Calculated properties

Within r2SCAN meta-GGA, the (10-14) surface of LiGdTe2 (R-3m) is found to have a surface energy of 0.34 J/m².
Cu2Al2Te3Se (C2) was studied in HSE06 hybrid DFT, where its calculated band gap equals 2.06 eV.
Within r2SCAN+rVV10, LaAs2 (P21/c) is found to have a magnetic moment of 0.00 μB per atom.
mullite-type Bi2Ga4O9 was studied in G0W0 from r2SCAN, where its calculated excess of the least direct gap over the band gap by G0W0, before the exciton equals 0.02 eV.
Within perturbation theory (r2SCAN), ordered CdTe0.25Se0.75 (P-43m) is found to have an electronic permittivity, as AMSET was given it of 6.9.
When MoTe2 (P21/m) is measured, the bulk modulus is 24 GPa (1T' monoclinic, high-pressure XRD equation of state). Within r2SCAN+rVV10, MoTe2 (P21/m) is found to have a bulk modulus of 39 GPa.
Within anisotropic Eliashberg theory in r2SCAN, MgZr5N6 (C2/m) is found to have a superconducting temperature by anisotropic Eliashberg theory in r2SCAN of 7.0 K.
the CrB-type ZrAl(010) surface (Cmcm) was studied in r2SCAN+rVV10, where its surface energy equals 2.10 J/m².